First-principles data

With rev-vdW-DF2, we obtain for a sheet of CrPS4 [C2/m] (2 layers) a cleaving energy of 0.32 J/m2.

With r²SCAN, we obtain for the (001) face of NbTi2N3 [I4/mmm] (19.2 Å slab) (remark: doubtful) a work function Φ of 3.06 eV.

Calculations on a tellurium-on-chlorine substitution in cubic antiperovskite Na3OCl (1 of 8 replaced) with LDA yield a net magnetic moment of the simulation cell (spin only) of 1 μB and a largest local magnetic moment (spin contribution) of 0.231 μB.

Measurements on CoLiPO4 (Pnma) find a volume of 10.12 Å³/atom (298 K, diffraction). With GGA-PBEsol, we obtain for CoLiPO4 [I-4] a mean atomic volume of 11.8 A^3/atom.

With GGA-PBE, we obtain for the (11-20) surface of InAlN2 [P3m1] (6.6 Å film) an E_vac − E_CBM of 4.24 eV.

With GGA-PBEsol, we obtain for ZnAl2O4 [Cmcm] a hole effective mass (harmonic mean over directions) of 1.415 mₑ.

Calculations on In2Ga5P7 [R3m] with PET-OMat-S (machine-learned potential) yield a K_0 of 70 GPa.

With GGA-PBEsol, we obtain for substitutional platinum in hcp Co (x_Pt = 6.25%) a density of electronic states g(E) within roughly 0.4 eV on either side of the Fermi level of 0.966 states/eV per atom, a spin polarization around the Fermi energy of -48.80 %, a net magnetic moment of the simulation cell (spin only) of 24.27 μB and a largest local magnetic moment (spin contribution) of 1.628 μB.

With HSE06@PBE, we obtain for the (010) face of GeSi2N4 [P21/m] (5.9 Å slab) an E_vac − E_CBM of 4.20 eV.

Calculations on NbTaLi2O6 [R-3] with WC yield an electron band mass of 0.60 mₑ.

Calculations on Al2InBP4 [Pm] with GGA-PBE yield a mass density of 3.224 g/cm3, a mean nearest-neighbour distance of 2.229 angstrom, a lattice parameter along the a axis of 7.601 angstrom, a b lattice parameter of 3.771 angstrom, a cell length c of 10.91 angstrom and an angle between the a and c axes of the conventional cell of 90.30 °.

With GGA-PBE, we obtain for the (0001) face of Rh2O3 [R-3c] (9.2 Å slab) an E_vac − E_CBM of 4.51 eV.

With MACE-MPA-0 (machine-learned potential), we obtain for RuTiBa2O6 [P4/mmm] a ΔH_f of -2.55 eV/atom.

With GGA-PBE, we obtain for a germanium-on-nickel substitution in NiLiO2 [I41/amd] (x_Ge = 12.5%) a density of electronic states g(E) within roughly 0.4 eV on either side of the Fermi level of 0.330 states/eV per atom, a spin polarization around the Fermi energy of 2.65 %, a net magnetic moment of the simulation cell (spin only) of 2.046 μB and a largest local magnetic moment (spin contribution) of 1.398 μB.

With GGA-PBEsol, we obtain for the (11-20) surface of silver subfluoride (Ag2F) [P-3m1] (5.9 Å film) a mean nearest-neighbour distance of 2.410 angstrom, a slab thickness d between the centres of the outermost atoms of 4.456 angstrom and a minimum interatomic distance of 2.400 angstrom.

With GGA-PBE, we obtain for Bi2In2CaSr7 [Fmm2] a ΔH_f of -0.50 eV/atom.